Formula	Symmetry	Case	Method	Remark	Result	experimental value
Fe$_{3}$Cu$_{4}$In	Pmmm	-	DFT-PBEsol	-	ρ$_{calc}$ 9.006 g cm⁻³; mean distance to the closest neighbouring atom 2.505 Å; lattice parameter a 3.655 Å; lattice parameter b 3.765 Å; c 7.189 Å; mean first-shell distance ⟨R⟩ for the Cu site 2.701 Å	-
InBN$_{2}$	P-6m2	-	rev-vdW-DF2	-	ρ$_{calc}$ 4.187 g cm⁻³; mean distance to the closest neighbouring atom 1.869 Å; lattice parameter a 3.238 Å; c 6.712 Å; avg. NN distance at the In site (3 neighbors) 1.869 Å	-
Sn$_{3}$N$_{4}$	P31c	-	DFT-PBE	-	ρ$_{calc}$ 5.616 g cm⁻³; mean distance to the closest neighbouring atom 2.050 Å; lattice parameter a 9.199 Å; c 6.651 Å; avg. NN distance at the Sn site (4 neighbors) 2.061 Å	Sn3N4 (γ, spinel, Fd-3m): density = 7.42 g/cm³
HfSi3O8	R3m	-	DFT (LDA)	-	ρ$_{calc}$ 2.820 g cm⁻³; mean distance to the closest neighbouring atom 1.622 Å; lattice parameter a 5.381 Å; c 27.53 Å; avg. NN distance at the Hf site (4 neighbors) 1.882 Å	-
TiTe$_{2}$	Fd-3m	-	DFT-PBEsol	-	ρ$_{calc}$ 6.393 g cm⁻³; mean distance to the closest neighbouring atom 2.748 Å; lattice parameter a 10.80 Å; avg. NN distance at the Ti site (6 neighbors) 2.748 Å	TiTe2 (P-3m1): density = 6.28 g/cm³
RuCoPtSi$_{6}$	Imm2	-	DFT-PBEsol	-	ρ$_{calc}$ 6.796 g cm⁻³; mean distance to the closest neighbouring atom 2.328 Å; lattice parameter a 3.834 Å; lattice parameter b 6.150 Å; c 10.85 Å; avg. NN distance at the Pt site (8 neighbors) 2.531 Å	-
Sc$_{5}$Al$_{2}$N$_{7}$	C2/m	-	DFT-PBEsol	-	ρ$_{calc}$ 4.286 g cm⁻³; mean distance to the closest neighbouring atom 2.143 Å; lattice parameter a 13.56 Å; lattice parameter b 3.082 Å; c 7.556 Å; lattice angle β of the conventional cell 112.4 degrees	-
MgCd$_{2}$BeS$_{4}$	P3m1	-	DFT-r2SCAN	-	ρ$_{calc}$ 3.652 g cm⁻³; mean distance to the closest neighbouring atom 2.357 Å; lattice parameter a 3.934 Å; c 13.11 Å; avg. NN distance at the Be site (4 neighbors) 2.282 Å	-
Mo$_{2}$SSe$_{2}$Te	P3m1	P3m1 order with 4% unlike pairs	r2SCAN+D3(BJ)	-	ρ$_{calc}$ 6.743 g cm⁻³; mean distance to the closest neighbouring atom 2.522 Å; lattice parameter a 3.323 Å; c 26.24 Å	-
cubic BaZrO3	Pm-3m	+0.8% biaxial strain in the (110) plane	DFT-PBE	-	ρ$_{calc}$ 5.978 g cm⁻³; mean distance to the closest neighbouring atom 2.295 Å; minimum first-shell distance around Ba 2.980 Å; maximum distance from Ba to its first-shell neighbors 3.019 Å; strain perpendicular to the (110) plane -0.526 %	unstrained BaZrO3 (perovskite type, Pm-3m): density = 6.232 g/cm³ (X-ray cell volume)
Al$_{6}$N$_{5}$P	Cm	-	DFT-PBE	-	ρ$_{calc}$ 3.029 g cm⁻³; mean distance to the closest neighbouring atom 1.943 Å; lattice parameter a 11.91 Å; lattice parameter b 3.252 Å; c 7.718 Å; lattice angle β of the conventional cell 105.4 degrees	-
CdZn$_{2}$S$_{2}$Se	P3m1	-	DFT-PBEsol	-	ρ$_{calc}$ 4.844 g cm⁻³; mean distance to the closest neighbouring atom 2.363 Å; lattice parameter a 3.957 Å; c 9.766 Å; avg. NN distance at the Cd site (4 neighbors) 2.520 Å	-
Au$_{4}$NF	P-43m	at 5 GPa	DFT-PBEsol	-	ρ$_{calc}$ 12.86 g cm⁻³; maximum distance from Au to its first-shell neighbors 2.135 Å; (V − V$_{0}$)/V$_{0}$ -4.726 %	-
SnSb	F-43m	-	DFT-r2SCAN	-	ρ$_{calc}$ 5.005 g cm⁻³; mean distance to the closest neighbouring atom 2.959 Å; lattice parameter a 6.834 Å; shortest interatomic distance involving Sn 2.959 Å	SnSb (B1, Fm-3m): density = 6.94 g/cm³
Al$_{3}$BN$_{2}$As$_{2}$	Pmm2	-	DFT-PBE	-	ρ$_{calc}$ 3.878 g cm⁻³; mean distance to the closest neighbouring atom 2.059 Å; lattice parameter a 3.433 Å; lattice parameter b 3.445 Å; c 9.762 Å; avg. NN distance at the N site (4 neighbors) 1.948 Å	-
ordered SnS$_{0.2}$Te$_{0.8}$	I4/mmm	-	DFT-PBE	-	ρ$_{calc}$ 6.009 g cm⁻³; mean distance to the closest neighbouring atom 3.065 Å; lattice parameter a 4.465 Å; c 31.49 Å; avg. NN distance at the Sn site (6 neighbors) 3.158 Å	-
NbW$_{7}$	Cmmm	-	DFT-r2SCAN	-	ρ$_{calc}$ 17.77 g cm⁻³; mean distance to the closest neighbouring atom 2.738 Å; lattice parameter a 3.179 Å; lattice parameter b 4.496 Å; c 18.04 Å; avg. NN distance at the Nb site (8 neighbors) 2.786 Å	-
ordered InP$_{0.5}$Sb$_{0.5}$	R3m	-	DFT-r2SCAN	-	ρ$_{calc}$ 5.237 g cm⁻³; mean distance to the closest neighbouring atom 2.632 Å; lattice parameter a 4.402 Å; c 21.68 Å; avg. NN distance at the In site (4 neighbors) 2.704 Å	-
HfRuTi$_{2}$O$_{8}$	C2/m	-	DFT-PBEsol	-	ρ$_{calc}$ 6.399 g cm⁻³; mean distance to the closest neighbouring atom 1.966 Å; lattice parameter a 9.313 Å; lattice parameter b 6.010 Å; c 4.667 Å; lattice angle β of the conventional cell 90.51 degrees	-
Ti$_{2}$NbN$_{3}$	Pmmn	-	DFT-r2SCAN	-	ρ$_{calc}$ 6.421 g cm⁻³; mean distance to the closest neighbouring atom 2.123 Å; lattice parameter a 3.025 Å; lattice parameter b 4.301 Å; c 9.169 Å	-
B2 RuGa	Pm-3m	-	DFT-PBE	-	ρ$_{calc}$ 10.21 g cm⁻³; mean distance to the closest neighbouring atom 2.623 Å; lattice parameter a 3.029 Å; avg. NN distance at the Ga site (8 neighbors) 2.623 Å	a = 3.01 Å (CsCl type)
CdSnO$_{3}$	Pnma	-	DFT-r2SCAN	-	ρ$_{calc}$ 7.591 g cm⁻³; mean distance to the closest neighbouring atom 2.106 Å; lattice parameter a 5.615 Å; lattice parameter b 7.921 Å; c 5.491 Å; shortest interatomic distance involving Sn 2.060 Å	density = 7.615 g/cm³ (perovskite type, X-ray cell volume), a = 7.8 Å (distorted perovskite, pseudocubic cell, on the paper's own axes)
Sn$_{6}$O	P-31c	-	DFT-PBEsol	-	ρ$_{calc}$ 7.465 g cm⁻³; mean distance to the closest neighbouring atom 2.485 Å; lattice parameter a 5.897 Å; c 10.76 Å; mean first-shell distance ⟨R⟩ for the Sn site 2.485 Å	-
tiemannite (HgSe)	-	-	DFT-r2SCAN	-	ρ$_{calc}$ 7.817 g cm⁻³; mean distance to the closest neighbouring atom 2.682 Å; lattice parameter a 6.193 Å; avg. NN distance at the Se site (4 neighbors) 2.682 Å	density = 8.25 g/cm³ (300 K), a = 6.085 Å (zincblende, 293 K)
SnAs$_{2}$Se$_{4}$	I-4m2	-	DFT-r2SCAN	-	ρ$_{calc}$ 5.681 g cm⁻³; mean distance to the closest neighbouring atom 2.687 Å; lattice parameter a 5.567 Å; c 11.03 Å; avg. NN distance at the As site (6 neighbors) 2.747 Å	-
Mn$_{2}$AlC$_{2}$	Cmmm	-	DFT-PBE	-	ρ$_{calc}$ 5.884 g cm⁻³; mean distance to the closest neighbouring atom 1.983 Å; lattice parameter a 2.603 Å; lattice parameter b 12.84 Å; c 2.717 Å; avg. NN distance at the C site (2 neighbors) 1.604 Å	-
WCu	Cmme	-	DFT (LDA)	doubtful	ρ$_{calc}$ 15.38 g cm⁻³	-
Cu$_{2}$BaGeO$_{4}$	P-3m1	-	DFT-PBE	-	ρ$_{calc}$ 4.763 g cm⁻³; mean distance to the closest neighbouring atom 1.939 Å; lattice parameter a 3.691 Å; c 11.85 Å	-
ordered Sn$_{0.75}$Ge$_{0.25}$Te	Pm-3m	-	DFT-PBE	-	ρ$_{calc}$ 6.180 g cm⁻³; mean distance to the closest neighbouring atom 3.160 Å; lattice parameter a 6.319 Å; avg. NN distance at the Ge site (6 neighbors) 3.160 Å	-
RuCoPdSi$_{6}$	I4mm	-	DFT-PBEsol	-	ρ$_{calc}$ 5.587 g cm⁻³; mean distance to the closest neighbouring atom 2.366 Å; lattice parameter a 3.813 Å; c 17.79 Å; avg. NN distance at the Pd site (8 neighbors) 2.498 Å	-
Fe	Fm-3m	+1.6% biaxial strain in the (001) plane	DFT-PBEsol	doubtful	ρ$_{calc}$ 9.269 g cm⁻³; mean distance to the closest neighbouring atom 2.407 Å; minimum first-shell distance around Fe 2.407 Å; maximum distance from Fe to its first-shell neighbors 2.444 Å; strain perpendicular to the (001) plane -1.560 %	unstrained Fe (Im-3m): density = 7.874 g/cm³ (at STP)
2H-WSSe	-	-	PBE+D3(BJ)	-	ρ$_{calc}$ 8.793 g cm⁻³; mean distance to the closest neighbouring atom 2.452 Å	-